r²SCAN+U+rVV10 run on triclinic Fe2Sb2O(CO2)2F14 (No. 1) finished: mean atomic volume = 14.1 Å^3/atom
GGA-PBEsol run on Li15Al2N2 (P3m1) finished: mean atomic volume = 18.1 Å^3/atom
GGA-PBEsol run on tetragonal ScCoBC (No. 129) finished: mean atomic volume = 10.3 Å^3/atom
r²SCAN run on monoclinic Lu2UO6 (No. 15) finished: mean atomic volume = 12.2 Å^3/atom
r²SCAN run on ZnSn2Cl6 (P1) finished: mean atomic volume = 30.3 Å^3/atom
GGA-PBEsol run on NaLaFe6Pd2Sb24 (R-3) finished: mean atomic volume = 22.3 Å^3/atom
r²SCAN run on monoclinic Ni4Si3P (No. 6) finished: mean atomic volume = 11.9 Å^3/atom
r²SCAN run on tetragonal Cr2O4F (No. 85) finished: mean atomic volume = 11.6 Å^3/atom
r²SCAN+U run on trigonal ScAl2MoO6 (No. 164) finished: mean atomic volume = 10.5 Å^3/atom
r²SCAN+U run on Bi2MgCo2O8 (C2/m) finished: mean atomic volume = 12.4 Å^3/atom
r²SCAN run on monoclinic AuO (No. 14) finished: mean atomic volume = 14.8 Å^3/atom
r²SCAN run on orthorhombic Li6CaSn2Bi (No. 71) finished: mean atomic volume = 23.5 Å^3/atom
r²SCAN run on Sc9Ti4N14 (P-1) finished: mean atomic volume = 11.1 Å^3/atom
r²SCANh run on tetragonal ScTaO4 (No. 88) finished: mean atomic volume = 11.8 Å^3/atom
r²SCAN run on SmTaO4 (P2/c) finished: mean atomic volume = 12.8 Å^3/atom
r²SCAN run on Pt2Au4In (I4/mmm) finished: mean atomic volume = 17.2 Å^3/atom
HSE run on post-perovskite CaPtO3 finished: mean atomic volume = 11.3 Å^3/atom [experiment: volume 11.40 Å³/atom (diffraction)]
r²SCAN+rVV10 run on wurtzite GaAs (No. 186) finished: mean atomic volume = 22.5 Å^3/atom [experiment: GaAs (F-43m): volume 22.59 Å³/atom (diffraction)]
r²SCAN run on PtCuSi (Pnma) finished: mean atomic volume = 14.4 Å^3/atom
rev-vdW-DF2 run on NaLiMo2O2Br2F8 (P-1) finished: mean atomic volume = 16.6 Å^3/atom
r²SCAN+rVV10 run on trigonal BeGaAsTe (No. 156) finished: mean atomic volume = 22.5 Å^3/atom
r²SCAN run on monoclinic Co2Fe3Se13 (No. 15) finished: mean atomic volume = 18.2 Å^3/atom
HSE run on tetragonal CuBe2BSe4 (No. 121) finished: mean atomic volume = 17.0 Å^3/atom
r²SCAN run on monoclinic LaB3O6 (No. 5) finished: mean atomic volume = 10.2 Å^3/atom [experiment: LaB3O6 (C2/c): volume 10.60 Å³/atom (diffraction)]